## Nb3B4 (C2/m), indium on the niobium site (In_Nb) (7-fold site), substituted fraction x = 1/15
r²SCAN results
substitution energy E_sub: 3.99 eV

## (1 0 1)-oriented bismuth orthoniobate surface (I4_1/a), d_slab = 9.6 Å
HSE12 results
remark: doubtful: it includes the strain energy of another functional's geometry
γ_surf: 0.38 J/m²

## ordered In0.5Ga0.5Sb (Pm), sulfur on the antimony site (S_Sb) (site 5 of 6), substituted fraction x = 1/12
r²SCAN results
remark: doubtful
substitution energy E_sub: -0.38 eV

## (0 0 1)-oriented Co6Ti5Sc surface (Immm), d_slab = 18.9 Å
PBEsol results
density of electronic states g(E) within roughly 0.2 eV on either side of the Fermi level: 0.906 states/eV per atom
maximum spin magnetic moment on a single atom: 0.733 μ_B

## Zn2Cd4S5Te (P3m1), neutral zinc vacancy (V_Zn) (next to 4 S), 36-atom simulation cell
PBEsol results
remark: doubtful: the moment doesn't fit the electron count, so bands are partly filled on this k-mesh
cell spin magnetic moment: 0.750 μ_B
maximum spin magnetic moment on a single atom: 0.151 μ_B

## Sr2ZnGa3Al4 (P-4m2), Cd substituting for Ga (4-fold site), 1 in 12
r²SCAN results
substitution energy E_sub: 0.51 eV

## InPd4Y2Ge3 (C222), tantalum on the yttrium site (Ta_Y), substituted fraction x = 1/6
HISS results
density of electronic states g(E) within roughly 0.4 eV on either side of the Fermi level: 0.397 states/eV per atom

## BiInSn4Ni6 (Amm2)
TM results
remark: doubtful: it includes the strain energy of another functional's geometry
mixing enthalpy with respect to Cmcm Ni3Sn2In and Cmcm Ni3Sn2Bi: -3.177 meV/atom

## FeCuCa2O3S, (100) thin film, approximately 8 Å thick, with Co on the outermost Fe sites
PBEsol results
net magnetic moment μ: 0.47 Bohr magnetons per atom

## In6Au5Sb4 (P1)
r2SCAN-L results
density of electronic states g(E) within roughly 0.4 eV on either side of the Fermi level: 0.379 states/eV per atom

## AlIn2N2As (Imm2), mercury on the indium site (Hg_In), substituted fraction x = 1/10
PBEsol results
density of electronic states g(E) within roughly 0.4 eV on either side of the Fermi level: 0.086 states/eV per atom

## (1 0 1)-oriented Al8Si surface (I4/mmm), d_slab = 14.4 Å
HSE12 results
remark: doubtful
density of electronic states g(E) within roughly 0.2 eV on either side of the Fermi level: 0.373 states/eV per atom

## antiferrodistortive strontium titanium trioxide, rhenium on the strontium site (Re_Sr), substituted fraction x = 1/8
PBEsol+SOC results
remark: doubtful: the moment doesn't fit the electron count, so bands are partly filled on this k-mesh
computed largest energy gap near the Fermi level: 1.400 eV
computed highest occupied to lowest unoccupied eigenvalue gap: 0.000 eV
experiment: SrTiO3 (perovskite, I4/mcm): band gap 3.25 eV (single crystal, 8 K, time-gated photoluminescence)

## ordered Ge0.375Sn0.125Si0.5 (Cm)
rSCAN results
remark: doubtful: it includes the strain energy of another functional's geometry
mixing enthalpy with respect to I-42m Ge3Si5 and I-42m Ge3Sn5: 32.80 meV/atom

## Mg6S5Se (C2/m), arsenic on the selenium site (As_Se), substituted fraction x = 1/6
r2SCAN+D4 results
remark: doubtful: it includes the strain energy of another functional's geometry
substitution energy E_sub: 3.08 eV

## NbTaO5 (Cc), rhenium on the tantalum site (Re_Ta), substituted fraction x = 1/4
PBEsol results
remark: doubtful: two programs disagree under PBEsol
maximum spin magnetic moment on a single atom: 0.825 μ_B